DFT results

Q: What does PBEsol give for Ni4In5Ga3 in P-43m (same cell size and shape as Pt4In5Ga3) (remark: doubtful)?
A: The DOS near EF (about ±0.4 eV) is 0.483 states/eV per atom.

Q: What does PBE give for Ga3AlPSb3 in Cm (under +1.2% shear between [100] and [010])?
A: The mean nearest-neighbour distance is 2.538 angstrom, the shortest Al–X distance (X in the first shell) is 2.416 angstrom and the longest Al–neighbour distance in the first coordination sphere is 2.704 angstrom.

Task: estimate the WC result for Pb2HfTiO6 in I4mm.
Answer: hole effective mass (harmonic mean over directions) 0.510 m_0

As measured, GeO2 (tetragonal, P42/mnm) at ambient pressure has a = 4.4, c = 2.9 Å and a density of 6.24 g/cm³.
Task: estimate the PBEsol result for argutite (germanium(IV) oxide) (at 3 gigapascals).
Answer: a-axis lattice constant 4.402 angstrom, cell parameter along the c axis 2.881 angstrom, theoretical density 6.224 g/cm3, mean nearest-neighbour distance 1.881 angstrom, shortest O–X distance (X in the first shell) 1.881 angstrom and longest O–neighbour distance in the first coordination sphere 1.904 angstrom

Measurements on SrTiO3 (Pm-3m) find a density of 5.11 g/cm³ (theoretical full density).
Task: estimate the LDA result for strontium titanium trioxide in P4mm.
Answer: theoretical density 5.289 g/cm3, mean nearest-neighbour distance 2.075 angstrom, a-axis lattice constant 3.861 angstrom, cell parameter along the c axis 3.864 angstrom and shortest Ti nearest-neighbor distance 1.902 angstrom

Q: What does r2SCAN+rVV10 give for WPF in P-6m2?
A: The computed bandgap energy is 0.00 eV.

Task: estimate the PBE result for In2PAs in P-4m2 (at 2 GPa).
Answer: cell volume per atom 27.0 Å3/atom

Experimentally, MgGeO3 (C2/c) at ambient pressure has a volume of 10.88 Å³/atom (293 K, diffraction).
Q: What does PBE+D3(BJ) give for magnesium metagermanate in P4mm (at 1.5 gigapascals)?
A: The cell volume per atom is 11.2 Å3/atom.

Q: What does SevenNet-l3i5+D3(BJ) (machine-learned potential) give for WS2 in P63/mmc (+3% biaxial strain in the (0001) plane)?
A: The elastic strain energy is 26.67 meV/atom and the average in-plane normal stress (+ tensile, − compressive) is 7.769 GPa.

Q: What does r2SCAN give for Na6GeWO8 in P2?
A: The computed bandgap energy is 3.49 eV.

Q: What does LDA give for SnGeSe4 in P-421m?
A: The computed bandgap energy is 0.00 eV.

Task: estimate the PBEsol result for BAlAsN in P3m1.
Answer: θD from elastic constants 698.3 K

Task: estimate the PBE result for Na3As-type trisodium phosphide.
Answer: lowest ω_opt(Γ) (< 0 if imaginary) 73.83 1/cm

Q: What does vdW-DF-cx give for AuBiNF in P3m1?
A: The DOS near EF (about ±0.2 eV) is 0.430 states/eV per atom and the average electron speed at the Fermi level is 5.759 10⁵ m/s.

Task: estimate the vdW-DF-C09 result for Zn3Pb5O8 in Imm2 (remark: doubtful: it relaxed to a cell whose proportions differ from the given one's by over 8%).
Answer: computed lowest direct bandgap 1.506 eV

Task: estimate the PBE result for CdBiS2Cl in Pnma (-3% (100) biaxial strain).
Answer: hole effective mass (harmonic mean over directions) 3.709 m_0, elastic strain energy 8.026 meV/atom and average in-plane normal stress (+ tensile, − compressive) -1.749 GPa

Q: What does PBEsol give for TaWC2 in P-3m1?
A: The lowest ω_opt(Γ) (< 0 if imaginary) is 131.1 1/cm.

Task: estimate the LDA result for Sn4S7Se in Pm.
Answer: hole effective mass (harmonic mean over directions) 0.631 m_0

As measured, unstrained ZnS (P63mc) has a hole mass of 0.49 m_e (in the basal plane, top).
Task: estimate the LDA result for wurtzite ZnS in P63mc (+3% uniaxial strain along [1-100]).
Answer: hole effective mass (harmonic mean over directions) 0.464 m_0, elastic strain energy 4.804 meV/atom and applied uniaxial stress (σ > 0 for tension) 2.807 GPa

Q: What does PBE give for CdMg4S4Te in R3m (-1% (0001) biaxial strain)?
A: The cell volume per atom is 25.2 Å3/atom.

When NiF2 (P42/mnm) is measured, the band gap is 9.0 eV.
Q: What does PBEsol give for rutile nickelous fluoride in P42/mnm (remark: doubtful)?
A: The computed bandgap energy is 0.95 eV.

Task: estimate the MACE-MPA-0 (machine-learned potential) result for SnAlGe2 in Pmm2.
Answer: shear modulus (VRH average) 20.10 GPa, polycrystalline Young's modulus (Hill) 54.58 GPa, VRH Poisson's ratio 0.358, speed of sound (longitudinal, polycrystalline) 4.000 km s⁻¹, shear sound speed (polycrystalline) 1.882 km s⁻¹ and θD from elastic constants 227.6 K

Task: estimate the PBE0@PBE result for hafnium zirconate in P-4m2 (+1% (001) biaxial strain).
Answer: computed bandgap energy 6.83 eV

Q: What does LDA give for Rb2PtGe2 in P-3m1 (remark: without LO-TO splitting)?
A: The highest Γ-point phonon frequency is 405 1/cm.

Experimentally, unstrained Fe0.5Ni0.5 (alloy, Fm-3m) has an ordered moment of 2.6 μB (for Fe, neutron diffraction and magnetometry).
Q: What does r2SCAN give for L10 NiFe (under +3.6% shear between [110] and [001])?
A: The DOS near EF (about ±0.2 eV) is 0.591 states/eV per atom, the average electron speed at the Fermi level is 5.251 10⁵ m/s, the spin polarization near the Fermi level is -56.67 %, the largest on-site spin moment is 2.908 μB, the elastic strain energy is 4.959 meV/atom and the σ_shear is 4.254 GPa.

Q: What does PBE give for LiLaMo2O8 in I-4?
A: The cell volume per atom is 13.7 Å3/atom.

When Mn3Sn (P63/mmc) is measured, the ordered moment is 3 μB (hexagonal, AB-stacked breathing kagome, for Mn, neutron diffraction).
Q: What does r2SCAN give for Mn3Sn in P63/mmc?
A: The DOS near EF (about ±0.2 eV) is 0.773 states/eV per atom, the spin polarization near the Fermi level is -37.41 % and the largest on-site spin moment is 3.105 μB.

Task: estimate the PBE result for Ta3AlC2 MAX phase (+2.4% (0001) biaxial strain).
Answer: DOS near EF (about ±0.4 eV) 0.264 states/eV per atom

Q: What does vdW-DF-C09 give for Rh6AgNi in P-6m2?
A: The net magnetization is 0.38 μ_B/atom.

Q: What does SevenNet-l3i5 (machine-learned potential) give for In2GeSiO7 in Cm (-2% axial strain in the [010] direction)?
A: The cell volume per atom is 12.8 Å3/atom.

Task: estimate the MACE-MPA-0 (machine-learned potential) result for ZnCd3Te4 in P-43m (-1.2% uniaxial strain along [110]) (remark: without LO-TO splitting).
Answer: highest Γ-point phonon frequency 150 1/cm

Task: estimate the WC result for Sr2ScTaO6 in P4/mmm.
Answer: computed lowest direct bandgap 1.404 eV